DFT results

Calculations on Ag2Se [P212121] (+0.75% biaxial strain in the (001) plane) with LDA (remark: doubtful: it relaxed to a cell whose proportions differ from the given one's by over 8%) yield a strain-induced change in total energy of 0.616 meV/atom and an average in-plane normal stress (+ tensile, − compressive) of 0.699 GPa.
With TPSS, we obtain for BaPbPI [Pmm2] (at 1.5 GPa) a calculated band gap of 0.20 eV.
Calculations on TaNbO₅ (tantalum niobium oxide) [Cm] (+6.75% shear strain between [100] and [010]) with PBE yield a strain-induced change in total energy of 4.769 meV/atom and a shear stress of 1.585 GPa.
Calculations on rock-salt CsBr [Fm3̄m] with HSE06@PBE yield a calculated band gap of 5.44 eV. As measured, CsBr (Pm-3m) has a band gap of 7.3 eV.
With MACE-MPA-0 (machine-learned potential), we obtain for WCr3O8 [Cmmm] (+1.6% biaxial strain in the (001) plane) a strain-induced change in total energy of 5.250 meV/atom and an average in-plane normal stress (+ tensile, − compressive) of 4.809 GPa.
With HSE06@PBE, we obtain for PbSiO₄ [I4̄] a calculated minimum direct band gap of 3.946 eV.
With PBE+D3, we obtain for Mg₃S₂Se [P3̄m1] (-2% biaxial strain in the (11-20) plane) a calculated band gap of 1.98 eV.
Calculations on FeMoPBi [P3m1] (+1.12% shear strain between [0001] and [1-100]) with SCAN (remark: doubtful: it includes the strain energy of another functional's geometry) yield a strain-induced change in total energy of 0.737 meV/atom.
With PBE, we obtain for intermetallic PtMn₃ [Pm3̄m] (remark: not the ground state) an electronic DOS in a window of about ±0.2 eV centered on the Fermi energy of 1.172 states/eV per atom, a near-E_F spin polarization of 16.05 % and a max. atomic spin moment m_s of 0.690 μB. When it is measured, the ordered moment is 3 μB (for Mn, 77 K, neutron powder diffraction).
Calculations on Li₆F₅Br [P2/m] (at 4 GPa) with LDA yield a calculated minimum direct band gap of 3.248 eV.
With LDA, we obtain for InTe (indium telluride) [P6₃/mmc] (remark: doubtful: the gap is so narrow that the bands may be crossed or inverted) a calculated band gap of 0.13 eV. Measurements on InTe (P63/mmc) find a band gap of 2.1 eV (film, 1 layer, scanning tunnelling spectroscopy).
Calculations on TiPBr [P3m1] (-1.5% biaxial strain in the (0001) plane) with PBE+D3(BJ) (remark: doubtful) yield a direction-averaged optical dielectric constant of 16.53 and a mean long-wavelength refractive index of 4.066.
With PBE, we obtain for CdTiO2S [P4/mmm] an electronic DOS in a window of about ±0.2 eV centered on the Fermi energy of 0.138 states/eV per atom.
Calculations on LiMnS₂ (lithium manganese sulfide) [C2/m] with MACE-MPA-0 (machine-learned potential) (remark: not the ground state; doubtful) yield a Debye temperature Θ_D from the average sound velocity of 382.9 K.
Calculations on In₂Ga₂P₃Sb [Amm2] with LAK (remark: doubtful: the gap is so narrow that the bands may be inverted) yield an electron effective mass of 0.11 m0.
Calculations on ZnSn₃O₄ (zinc tin oxide) [P4mm] with PBE0 yield a calculated band gap of 2.23 eV.